Simulation summary

Formula & Symmetry & System & Method & Result & measured \\
\hline
O₂Si & I4₁/amd & - & DFT-PBE & cell length a 3.529 angstrom; unit-cell edge length c 8.516 angstrom; mass density 3.764 g/cm³; average nearest-neighbor distance ⟨d_NN⟩ 1.771 angstrom & O2Si (phase not stated): density 2.65 g/cm³ (crystalline) \\
Mo₂W₅ & Fmmm & (001) biaxial strain, ε = +3% & DFT-PBE & cell length a 3.274 angstrom; b 4.628 angstrom; unit-cell edge length c 30.72 angstrom; mass density 15.86 g/cm³; average nearest-neighbor distance ⟨d_NN⟩ 2.735 angstrom; smallest first-neighbour distance of molybdenum 2.731 angstrom & - \\
trigonal Te & P3121 & - & PBE+D3(BJ) & cell length a 4.308 angstrom; unit-cell edge length c 5.956 angstrom; mass density 6.639 g/cm³; average nearest-neighbor distance ⟨d_NN⟩ 2.930 angstrom; smallest first-neighbour distance of tellurium 2.930 angstrom; maximum distance from Te to its first-shell neighbors 2.930 angstrom & a = 4.45, c = 5.93 Å (298 K), density 6.25 g/cm³ (hexagonal chains, 298 K) \\
AgLaO₂ & R3̄m & at a pressure of 10 GPa & DFT-PBEsol & cell length a 3.675 angstrom; unit-cell edge length c 17.86 angstrom; mass density 6.647 g/cm³; average nearest-neighbor distance ⟨d_NN⟩ 2.064 angstrom; smallest first-neighbour distance of oxygen 1.969 angstrom; maximum distance from O to its first-shell neighbors 1.969 angstrom & - \\
Co₂Fe₃ & Fmmm & - & DFT-PBEsol & cell length a 2.784 angstrom; b 3.945 angstrom; unit-cell edge length c 19.77 angstrom; mass density 8.731 g/cm³; average nearest-neighbor distance ⟨d_NN⟩ 2.407 angstrom; smallest first-neighbour distance of cobalt 2.405 angstrom & - \\
HfTiSi2 & Pmn21 & -1% uniaxial strain along [100] & DFT-PBEsol & cell length a 3.650 angstrom; b 6.672 angstrom; unit-cell edge length c 5.106 angstrom; mass density 7.546 g/cm³; average nearest-neighbor distance ⟨d_NN⟩ 2.506 angstrom; smallest first-neighbour distance of hafnium 2.654 angstrom & - \\
As₂CdO₆ & P3̄1m & (0001) biaxial strain, ε = +1.5% & DFT-PBEsol & cell length a 4.953 angstrom; unit-cell edge length c 4.825 angstrom; mass density 5.803 g/cm³; average nearest-neighbor distance ⟨d_NN⟩ 1.915 angstrom; smallest first-neighbour distance of oxygen 1.864 angstrom; maximum distance from O to its first-shell neighbors 1.864 angstrom & unstrained As2CdO6 (PbSb2O6 type, P-31m): a = 4.83, c = 4.87 Å \\
B2 NiMn & Pm-3m & - & DFT-PBEsol & cell length a 2.869 angstrom; mass density 7.987 g/cm³; average nearest-neighbor distance ⟨d_NN⟩ 2.485 angstrom & a = 2.98 Å (diffraction) \\
Co₂Mg & P6₃/mmc & treated as non-magnetic & DFT (LDA) & cell length a 4.632 angstrom; unit-cell edge length c 7.603 angstrom; mass density 6.684 g/cm³; average nearest-neighbor distance ⟨d_NN⟩ 2.423 angstrom & Co2Mg (MgZn2 type (C14), P63/mmc): a = 4.86, c = 7.92 Å \\
MoS₄Zr & P6̄m2 & - & PBE+D3(BJ) & cell length a 3.336 angstrom; unit-cell edge length c 12.02 angstrom; mass density 4.520 g/cm³; average nearest-neighbor distance ⟨d_NN⟩ 2.484 angstrom & - \\
ordered Ge₀.₂Si₀.₈ & R3m & - & DFT-PBEsol & cell length a 3.874 angstrom; unit-cell edge length c 47.38 angstrom; mass density 2.993 g/cm³; average nearest-neighbor distance ⟨d_NN⟩ 2.360 angstrom; smallest first-neighbour distance of silicon 2.348 angstrom; maximum distance from Si to its first-shell neighbors 2.400 angstrom & - \\
GeSiO3 & Amm2 & - & DFT-PBE & cell length a 3.009 angstrom; b 5.839 angstrom; unit-cell edge length c 6.932 angstrom; mass density 4.055 g/cm³; average nearest-neighbor distance ⟨d_NN⟩ 1.766 angstrom & - \\
AsINa₄ & I4/mmm & - & DFT-PBE & cell length a 6.901 angstrom; unit-cell edge length c 8.130 angstrom; mass density 2.520 g/cm³; average nearest-neighbor distance ⟨d_NN⟩ 3.176 angstrom & - \\
C₆NbTa₂Ti₂V & Amm2 & - & DFT-r2SCAN & cell length a 4.381 angstrom; b 4.397 angstrom; unit-cell edge length c 13.14 angstrom; mass density 8.835 g/cm³; average nearest-neighbor distance ⟨d_NN⟩ 2.143 angstrom; smallest first-neighbour distance of tantalum 2.167 angstrom & - \\
ReSSe₃W & P3m1 & at a pressure of 4 GPa & PBE+D3(BJ) & cell length a 3.193 angstrom; unit-cell edge length c 12.15 angstrom; mass density 9.896 g/cm³; average nearest-neighbor distance ⟨d_NN⟩ 2.471 angstrom; smallest first-neighbour distance of selenium 2.516 angstrom; maximum distance from Se to its first-shell neighbors 2.557 angstrom & - \\
NbOTe & Pmn2₁ & - & DFT-PBEsol & cell length a 3.531 angstrom; b 5.366 angstrom; unit-cell edge length c 5.583 angstrom; mass density 7.426 g/cm³; average nearest-neighbor distance ⟨d_NN⟩ 2.288 angstrom; smallest first-neighbour distance of oxygen 2.038 angstrom & - \\
Hf2Ti2VN5 & Imm2 & - & DFT-PBEsol & cell length a 3.055 angstrom; b 4.332 angstrom; unit-cell edge length c 15.22 angstrom; mass density 9.455 g/cm³; average nearest-neighbor distance ⟨d_NN⟩ 2.130 angstrom & - \\
Ge₃Ta₅ & I4/mcm & (001) biaxial strain, ε = +1.2% & DFT-PBEsol & cell length a 6.680 angstrom; unit-cell edge length c 11.85 angstrom; mass density 14.10 g/cm³; average nearest-neighbor distance ⟨d_NN⟩ 2.637 angstrom; smallest first-neighbour distance of germanium 2.583 angstrom; maximum distance from Ge to its first-shell neighbors 2.962 angstrom & unstrained Ge3Ta5 (α, tetragonal, I4/mcm): a = 6.6, c = 12.01 Å \\
NiPtSi₂ & Pmn2₁ & - & DFT-PBE & cell length a 3.519 angstrom; b 5.403 angstrom; unit-cell edge length c 5.840 angstrom; mass density 9.269 g/cm³; average nearest-neighbor distance ⟨d_NN⟩ 2.367 angstrom; smallest first-neighbour distance of nickel 2.372 angstrom & - \\
Al₂GaN₄Y & C2/m & -0.5% axial strain in the [100] direction & DFT-r2SCAN & cell length a 10.14 angstrom; b 3.057 angstrom; unit-cell edge length c 5.334 angstrom; mass density 5.473 g/cm³; average nearest-neighbor distance ⟨d_NN⟩ 2.050 angstrom; smallest first-neighbour distance of aluminum 1.971 angstrom & - \\
GaN₂Y & P4̄m2 & - & DFT-PBE & cell length a 3.500 angstrom; unit-cell edge length c 4.882 angstrom; mass density 5.182 g/cm³; average nearest-neighbor distance ⟨d_NN⟩ 2.091 angstrom; smallest first-neighbour distance of gallium 2.044 angstrom; maximum distance from Ga to its first-shell neighbors 2.044 angstrom & - \\
ordered In₀.₂₅Sc₀.₇₅N & P6̄m2 & - & DFT-PBE & cell length a 3.744 angstrom; unit-cell edge length c 9.217 angstrom; mass density 4.537 g/cm³; average nearest-neighbor distance ⟨d_NN⟩ 2.162 angstrom; smallest first-neighbour distance of nitrogen 2.162 angstrom; maximum distance from N to its first-shell neighbors 2.406 angstrom & - \\
ZrVSe2Te2 & Pm & - & PBE+D3(BJ) & cell length a 6.249 angstrom; b 3.631 angstrom; unit-cell edge length c 6.296 angstrom; mass density 6.455 g/cm³; average nearest-neighbor distance ⟨d_NN⟩ 2.619 angstrom; interaxial angle β in the conventional cell 90.24 degrees & - \\
O₄TiV & Pc & - & DFT-PBE & cell length a 5.493 angstrom; b 4.610 angstrom; unit-cell edge length c 5.460 angstrom; mass density 4.315 g/cm³; average nearest-neighbor distance ⟨d_NN⟩ 1.853 angstrom; interaxial angle β in the conventional cell 115.0 degrees & - \\
ordered Si₀.₅Ge₀.₁₂₅Sn₀.₃₇₅ & Cmm2 & (001) biaxial strain, ε = +0.8% & DFT-r2SCAN & cell length a 8.304 angstrom; b 8.413 angstrom; unit-cell edge length c 5.893 angstrom; mass density 4.365 g/cm³; average nearest-neighbor distance ⟨d_NN⟩ 2.498 angstrom; smallest first-neighbour distance of germanium 2.465 angstrom & - \\
Fe₂LuO₆Sc & P1 & - & PBE+U & cell length a 5.918 angstrom; b 5.918 angstrom; unit-cell edge length c 11.68 angstrom & - \\
ordered In₀.₇₅Ga₀.₂₅Sb & Cm & - & DFT-PBE & cell length a 15.31 angstrom; b 4.616 angstrom; unit-cell edge length c 8.005 angstrom; mass density 5.371 g/cm³; average nearest-neighbor distance ⟨d_NN⟩ 2.784 angstrom; interaxial angle β in the conventional cell 99.96 degrees & - \\
LiCdH2 & P4/mmm & - & DFT-r2SCAN & cell length a 3.948 angstrom; unit-cell edge length c 3.036 angstrom; mass density 4.260 g/cm³; average nearest-neighbor distance ⟨d_NN⟩ 2.103 angstrom; smallest first-neighbour distance of cadmium 1.974 angstrom; maximum distance from Cd to its first-shell neighbors 1.974 angstrom & - \\
C₂GeTi & P6₃mc & at a pressure of 6 GPa & DFT-PBE & cell length a 3.252 angstrom; unit-cell edge length c 10.82 angstrom; mass density 4.843 g/cm³; average nearest-neighbor distance ⟨d_NN⟩ 1.994 angstrom; average nearest-neighbor distance at the 4-coordinate Ti site 2.021 angstrom & - \\
Lu4IrAuAg2 & R-3m & -3.6% uniaxial strain along [0001] & DFT-PBEsol & cell length a 4.914 angstrom; unit-cell edge length c 22.90 angstrom; mass density 13.57 g/cm³; average nearest-neighbor distance ⟨d_NN⟩ 2.822 angstrom; smallest first-neighbour distance of silver 2.843 angstrom; maximum distance from Ag to its first-shell neighbors 3.449 angstrom & - \\
Al₃C₄Ta₂ & P6₃/mmc & - & DFT-r2SCAN & cell length a 3.282 angstrom; unit-cell edge length c 21.50 angstrom; mass density 8.130 g/cm³; average nearest-neighbor distance ⟨d_NN⟩ 2.051 angstrom; smallest first-neighbour distance of tantalum 2.206 angstrom; maximum distance from Ta to its first-shell neighbors 2.445 angstrom & - \\
F₄Hf₂SSe & P4/mmm & - & DFT-PBE & cell length a 4.152 angstrom; unit-cell edge length c 19.88 angstrom; mass density 5.272 g/cm³; average nearest-neighbor distance ⟨d_NN⟩ 2.178 angstrom; smallest first-neighbour distance of sulfur 2.418 angstrom; maximum distance from S to its first-shell neighbors 2.424 angstrom & - \\